Computed values

Calculations on Nb₂Pt₂Se₅Te₃ (P3m1) with rVV10 yield a K0 of 41 GPa.
With PET-MAD-S 1.6 (machine-learned potential), we obtain for CuAlS₂ (copper aluminum disulfide) (P4₂/m) a K0 of 14 GPa. When CuAlS2 (I-42d) is measured, the bulk modulus is 99 GPa (300 K, X-ray diffraction under pressure).
With DFT-r2SCAN, we obtain for TiCu₃Al (Cmcm) a K0 of 151 GPa.
With rev-vdW-DF2, we obtain for TiOI₂ (R3m) a K0 of 46 GPa.
Calculations on CaPbSeO₆ (P312) with DFT-PBEsol yield a K0 of 98 GPa.
With PET-MAD-S 1.6 (machine-learned potential), we obtain for Ta2IrAl3 (P63/mmc) a K0 of 166 GPa.
With DFT-PBEsol, we obtain for V4Fe2NiPtSn4 (I-4) a K0 of 162 GPa.
With PET-OMat-S (machine-learned potential), we obtain for Pd4In3Sn3 (P3m1) a K0 of 77 GPa.
Calculations on Y₄SiGeS₂ (Cmmm) with PET-OMat-S (machine-learned potential) yield a K0 of 74 GPa.
Calculations on TaCo (P4/mmm) with SevenNet-l3i5 (machine-learned potential) (remark: doubtful: it relaxed to a cell whose proportions differ from the given one's by over 8%) yield a K0 of 224 GPa.
Calculations on Ta₃Os (Pm-3n) with DFT-r2SCAN yield a K0 of 264 GPa.
Calculations on Pb₇STe₆ (C2/m) with SevenNet-0 (machine-learned potential) yield a K0 of 38 GPa.